DFT results

Formula	Symmetry	System	Functional	Remark	Result	experiment
Fe4C	Pm-3m	on the lattice of V4C	LDA (VWN)	-	magnetic moment per atom 1.9 μB/atom	-
monoclinic HfNb2MoN4	P2/m	-	DFT (PBEsol)	-	ρ_calc 10.07 g/cc; mean NN distance 2.204 angstrom; a-axis length 5.037 angstrom; lattice constant b 2.925 angstrom; lattice parameter c 5.777 angstrom; β angle of the conventional unit cell 90.08 °	-
trigonal NbS2	P-3m1	-	PBE+D3(BJ)	-	mean atomic volume 18 Å³/atom	-
trigonal ZrS2	P-3m1	-	PBE+D3(BJ)	-	lowest optical phonon frequency at Γ (imaginary shown as negative) 157.2 cm^-1	-
tetragonal Ga4P3As	I-42m	-	DFT-LDA	-	formation energy from the elements -0.4 eV per atom	-
monoclinic SnC7	Cm	-	GFN1-xTB (tight binding)	doubtful: it relaxed to a cell whose proportions differ from the given one's by over 8%	bulk elastic modulus 142 GPa	-
bcc Nb	-	-	DFT-LDA	-	DOS within ~0.2 eV of E_F 1.543 states/eV per atom; Fermi velocity averaged over the Fermi surface 5.524 10⁵ m/s	-
trigonal Na2PdC2	P-3m1	2.5 GPa	HSE06@PBE	-	theoretical E_gap 1.5 eV	Na2PdC2 (P-3m1) at ambient pressure: smallest direct gap = 2.09 eV (powder, diffuse reflectance)
Ca2BiTaO6	I4/m	on the lattice of Pb2BiTaO6	HSE06@PBE	-	theoretical direct band gap 3.775 eV	-
cubic NiAu4	Im-3m	at the lattice parameters of NiHg4	DFT (PBEsol)	-	magnetic moment per atom 0.0 μB/atom	-
orthorhombic Cu2InGaSe4	Aem2	-	rSCAN	-	theoretical E_gap 0.0 eV	-
orthorhombic NaLiMg2F6	Amm2	2.5 GPa	DFT (PBEsol)	-	hole effective mass m_h* harmonically averaged over directions 2.188 m₀	-